First-principles data

| formula | space group | system | method | remark | result | expt. |
|---|---|---|---|---|---|---|
| ordered BiSbSe0.5Te2.5 | - | freestanding sheet, +3% uniaxial strain along the shortest lattice vector | HSE06+D3(BJ) | doubtful: the k-points may have missed a band edge, or a crossing of bands | ionization potential 5.53 eV | - |
| GaAlAs2 | P3m1 | - | DFT-PBEsol | - | energy of formation -0.37 eV per atom | - |
| Nb5C6 | P63/mcm | - | optB88-vdW | - | density of states within about 0.4 eV of the Fermi level 0.322 states/eV per atom | - |
| NaLiTi4O8 | F-43m | - | MACE-MPA-0 (machine-learned potential) | - | energy of formation -2.94 eV per atom | - |
| WSe3 | P6/mmm | - | PW91 | - | density of states within about 0.4 eV of the Fermi level 0.741 states/eV per atom | - |
| Zr3VC4 | Pm-3m | - | SevenNet-0 (machine-learned potential) | - | longitudinal speed of sound in a polycrystal 8.359 km/s; transverse speed of sound in a polycrystal 4.789 km/s; elastic Debye temperature 685.3 K | - |
| BiFeO3 | R3m | - | DFT (r2SCAN) | - | hole mass (harmonic mean over directions) 1.108 m_e; largest spin moment on one atom 3.958 μB | BiFeO3 (perovskite, R3c): ordered moment = 3.7 μB (for Fe, neutron diffraction) |
| WMo3Te8 | Imm2 | - | DFT-PBE | doubtful | hole mass (harmonic mean over directions) 1.446 m_e | - |
| AuAgGa4 | Pmn2_1 | - | DFT (LDA) | doubtful: the average over energy may be far from the value at the Fermi level itself, and can even change the other way | density of states within about 0.4 eV of the Fermi level 0.332 states/eV per atom | - |
| Al3As2Sb | I-4m2 | +0.75% strain applied along the [001] axis | AM05 | - | hole mass (harmonic mean over directions) 0.205 m_e; energy relative to the unstrained cell 0.273 meV/atom; uniaxial stress, positive in tension 0.485 GPa | - |
| Ti3AlSi | Pm-3m | - | MACE-MPA-0 (machine-learned potential) | - | energy of formation 0.13 eV per atom | - |
| LiFe3F7 | C2/c | - | PBE+U | - | volume 12.5 Å³ per atom | - |
| Li4H4SeSO10 | P1 | +0.5% strain applied along the [100] axis | DFT-PBEsol | - | energy relative to the unstrained cell -0.013 meV/atom; uniaxial stress, positive in tension 0.221 GPa | - |
| SiO2 | C2/c | - | DFT (r2SCAN) | - | lattice constant a 8.933 Å; lattice constant b 4.857 Å; lattice constant c 8.684 Å; density 2.298 g/cm³; mean distance to the nearest neighbour 1.608 Å; β of the conventional cell 112.8 ° | SiO2 (amorphous, fused quartz fiber): density = 2.2 g/cm³ |
| Pb2FeO3F | P4/nmm | - | DFT (r2SCAN) | - | largest spin moment on one atom 3.990 μB | - |
| ordered RuGe0.75Si0.25 | R3 | -0.5% biaxial strain parallel to (0001) | DFT-PBE | doubtful: the gap is so narrow that the bands may be crossed or inverted | computed smallest direct gap 0.255 eV | - |
| SrBrI | P3m1 | - | GW (G0W0 from LDA) | - | computed smallest direct gap 5.852 eV | SrBrI (Pnma): optical gap = 5.7 eV (78 K) |
| KHgCl3 | Pm-3m | at 2 GPa | DFT (r2SCAN) | - | volume 27.9 Å³ per atom | - |
| ordered Sn0.5Ge0.5Se0.5Te0.5 | Pmm2 | -0.75% biaxial strain parallel to (001) | PET-MAD-S 1.6 (machine-learned potential) | - | volume 28.6 Å³ per atom | - |
| InScO3 | R32 | - | SevenNet-l3i5 (machine-learned potential) | without LO-TO splitting | top optical phonon 588 cm⁻¹ | - |
| ordered Cd0.25Hg0.5Zn0.25S | Amm2 | - | PBE0 | - | computed band gap 2.08 eV | - |
| Fe7O8 | R-3m | -3% uniaxial strain along [0001] | DFT-PBEsol | - | computed band gap 0.00 eV | - |
| InBiNF | P3m1 | - | vdW-DF-cx | - | computed band gap 0.00 eV | - |
| BAlN2 | P-4m2 | -1.5% biaxial strain parallel to (001) | DFT-PBEsol | - | strain normal to the (001) plane 0.985 % | - |